{"compound": "MoS2", "system": "sheet", "method": "GGA-PBE", "ionization energy [eV]": 5.95}
{"compound": "CaSnO3", "space_group": "Pm-3m", "system": "on the lattice of SrSnO3", "measured": "unstrained CaSnO3 (Pnma): bulk modulus = 167.2 GPa (powder, ultrasonic interferometry)", "method": "optB88-vdW", "bulk modulus [GPa]": 118}
{"compound": "Mg3ZnO4", "space_group": "P4/mmm", "method": "GGA-PBEsol", "shear modulus (Hill average) [GPa]": 110.5, "Young's modulus (Hill average) [GPa]": 271.6, "elastic constant C11 [GPa]": 325.3, "elastic constant C12 [GPa]": 67.43, "elastic constant C13 [GPa]": 108.0}
{"compound": "ScGe2GaTe5", "space_group": "P3m1, trigonal", "system": "same cell size and shape as ScGe2SbTe5", "method": "rev-vdW-DF2", "density of states within about 0.2 eV of the Fermi level [states/eV per atom]": 0.398}